{"formula": "Nb4Ta2C3", "sg": "C2/m", "case": "(110) surface, 9.2 Å film", "xc": "r2SCAN", "electron work function [eV]": 3.24}
{"formula": "FeS4Ti2", "sg": "No. 12", "case": "(001) surface, slab thickness = 10.1 Å", "xc": "vdW-DF-C09", "electronic density of states near the Fermi level (within about 0.2 eV) [states/eV per atom]": 0.522}
{"formula": "CoNi3Si4", "case": "(100) thin film, thickness: approx. 8 Å, indexing: ordered cell, substitution: Ge for outermost Si", "xc": "RPBE", "electronic density of states near the Fermi level (within about 0.2 eV) [states/eV per atom]": 0.438}
{"formula": "C49-Si2Ti", "case": "(001) surface, slab thickness = 7.1 Å", "xc": "LDA", "computed band gap Eg [eV]": 0.00, "observed": "bulk Si2Ti (C49, Cmcm): band gap 0 eV (metallic, no gap)"}
{"formula": "pyrargyrite (Ag3S3Sb)", "case": "neutral Ag on the Sb site (Ag_Sb), 28-atom cell, μi = μi(pure element)", "xc": "PBEsol", "formation energy E_f [eV]": 1.74}
{"formula": "body-centered cubic Mo", "case": "(110) surface, slab thickness = 15.7 Å", "xc": "PBEsol", "computed band gap Eg [eV]": 0.00, "observed": "bulk Mo (Im-3m): band gap 0 eV (a metal, no gap)"}
{"formula": "AsBr2RbSn2", "sg": "No. 187", "case": "substitutional Se on the Br site (Se_Br), 1 out of 8", "xc": "LDA", "remark": "doubtful", "total magnetic moment per cell [Bohr magnetons]": 0.001, "largest single-site spin moment (m_max) [Bohr magnetons]": 0.000}
{"formula": "ordered In0.5Al0.5P0.5As0.5", "sg": "No. 160", "case": "(11-20) surface, slab thickness = 4.1 Å", "xc": "RPBE", "remark": "doubtful: it includes the strain energy of another functional's geometry", "surface energy [J m-2]": 0.36}
{"formula": "β-Ga2Se3", "sg": "No. 9", "case": "(010) surface, slab thickness = 18.0 Å", "xc": "LDA", "remark": "doubtful: it includes the strain energy of another functional's geometry", "surface energy [J m-2]": 0.47}
{"formula": "BiSbSeTe2", "sg": "No. 8", "case": "(010) surface, slab thickness = 8.5 Å", "xc": "TPSS", "remark": "doubtful: it includes the strain energy of another functional's geometry", "surface energy [J m-2]": 0.31}
{"formula": "AlBGa2N2P2", "sg": "No. 6", "xc": "SCAN", "remark": "doubtful: it includes the strain energy of another functional's geometry", "ΔE_mix vs. Pmn21 GaAlNP and Pmn21 GaBNP [meV atom⁻¹]": 66.17}
{"formula": "GaInNSb", "sg": "No. 156", "case": "(11-20) surface, slab thickness = 7.7 Å", "xc": "PBE+D3(BJ)", "remark": "doubtful: it includes the strain energy of another functional's geometry", "surface energy [J m-2]": 0.35}
{"formula": "ZrTiN2", "sg": "P4/mmm", "case": "Mn substituting for Ti, 1 in 8", "xc": "PBEsol", "electronic density of states near the Fermi level (within about 0.4 eV) [states/eV per atom]": 0.406, "spin polarization P close to the Fermi level [%]": 3.44, "total magnetic moment per cell [Bohr magnetons]": 4.284, "largest single-site spin moment (m_max) [Bohr magnetons]": 3.831}
{"formula": "AlSb", "sg": "No. 63", "case": "(110) surface, slab thickness = 12.5 Å", "xc": "PBEsol", "surface energy [J m-2]": 0.51}
{"formula": "CsKTl2O2", "sg": "P-1", "xc": "PBEsol", "bulk modulus B [GPa]": 20}
{"formula": "willemite-II Si3N4", "sg": "I-43d", "case": "neutral N vacancy, 28-atom cell, Si-rich", "xc": "PBE+D2", "formation energy E_f [eV]": 3.52}